GaAlB2N4 (P3m1) by LDA => unit-cell edge length a 2.839 angstrom, cell length c 9.409 angstrom
Sc2InN3 (I4/mmm) by PBE => unit-cell edge length a 3.230 angstrom, cell length c 13.82 angstrom
Co1 Na2 O4 Sn1 (C2/m, #12) by PBE => unit-cell edge length a 10.99 angstrom, lattice parameter b 3.146 angstrom, cell length c 5.541 angstrom
rhombohedral K2Sn2O3, Ga-for-Sn substitution, 1 in every 8 substituted by PBE => unit-cell edge length a 6.122 angstrom, cell length c 14.46 angstrom, average bond length at the dopant site (3 nearest neighbors) 1.891 angstrom, lattice volume change on a per-atom basis -0.810 %
defect chalcopyrite HgGa2Se4 by PBEsol => unit-cell edge length a 5.737 angstrom, cell length c 10.85 angstrom [observed: a = 5.715, c = 10.78 Å (defect chalcopyrite, 298 K)]
Mg2 S1 Se1 (P-4m2, #115), As-for-Se substitution, 1 in every 8 substituted by PBEsol => unit-cell edge length a 4.071 angstrom, cell length c 5.886 angstrom, average bond length at the dopant site (4 nearest neighbors) 2.587 angstrom, lattice volume change on a per-atom basis 0.340 %
Al1 Ga2 Ge1 Li2 (P1, #1) by PBEsol => unit-cell edge length a 4.217 angstrom, lattice parameter b 7.409 angstrom, cell length c 7.912 angstrom, volumetric mass density 3.985 g/cc, mean nearest-neighbour distance 2.615 angstrom, mean nearest-neighbour (NN) distance of germanium for a coordination number of 7 2.655 angstrom
As2 Ga1 In1 (P3m1, #156) by PBE => unit-cell edge length a 4.210 angstrom, cell length c 13.91 angstrom
Cd2 Se1 Te1 (P-4m2, #115), Sb-for-Te substitution, 12.5% Sb substitution by LDA => unit-cell edge length a 4.397 angstrom, cell length c 6.225 angstrom, average bond length at the dopant site (4 nearest neighbors) 2.702 angstrom, lattice volume change on a per-atom basis -0.213 %
Ga4 S1 Se3 (P3m1, #156) by PBE+D3(BJ) => unit-cell edge length a 3.726 angstrom, cell length c 15.68 angstrom
Cu1 F3 K1 (Pm-3m, #221) by PBEsol => unit-cell edge length a 3.994 angstrom
alpha-ZrSi by PBE => unit-cell edge length a 7.018 angstrom, lattice parameter b 3.804 angstrom, cell length c 5.322 angstrom, volumetric mass density 5.577 g/cc, mean nearest-neighbour distance 2.610 angstrom, shortest interatomic contact 2.477 angstrom [observed: a = 6.968, b = 3.778, c = 5.291 Å (diffraction, on the paper's own axes), density 5.56 g/cm³ (B27 orthorhombic)]